Simulation summary

GGA-PBEsol gives orthorhombic ZrMo2O8 in Pmn21, no. 31 ((001)-plane biaxial strain: +0.8%) a static dielectric constant of 12.5.
r²SCAN gives CaTi2O4-type MgAl2O4 (+0.5% strain applied along the [001] axis) a static dielectric constant of 14.1. Experimentally, unstrained MgAl2O4 (Fd-3m) has a static permittivity of 7.99 (microwave measurement).
r²SCAN gives monoclinic GaAlP2 in Cm, no. 8 a static dielectric constant of 10.4.
r²SCAN gives orthorhombic MgPb2SSe2 in Cmc21, no. 36 a static dielectric constant of 44.0.
GGA-PBEsol predicts that Mg6SnS8 in Fm-3m has a static dielectric constant of 14.0.
GGA-PBEsol predicts that tetragonal Cu2ZnHfS4 in I-42m, no. 121 ((001)-plane biaxial strain: -0.8%) (remark: doubtful) has a static dielectric constant of 11.1.
r²SCAN gives orthorhombic Be2C3 in Pnnm, no. 58 a static dielectric constant of 13.0.
r²SCAN gives monoclinic BaSrZnB2O6 in Cm, no. 8 a static dielectric constant of 13.5.